When Hf4GaSn2N2 in P-6m2, no. 187 is calculated with r2SCAN meta-GGA, the volume is 17.2 Å³ per atom. When Cu2Sc2O5 in Pna21 is calculated with r²SCAN+U+rVV10, the volume is 11.1 Å³ per atom. Measurements on Cu2Sc2O5 (Pna21) find a volume of 11.26 Å³/atom (diffraction).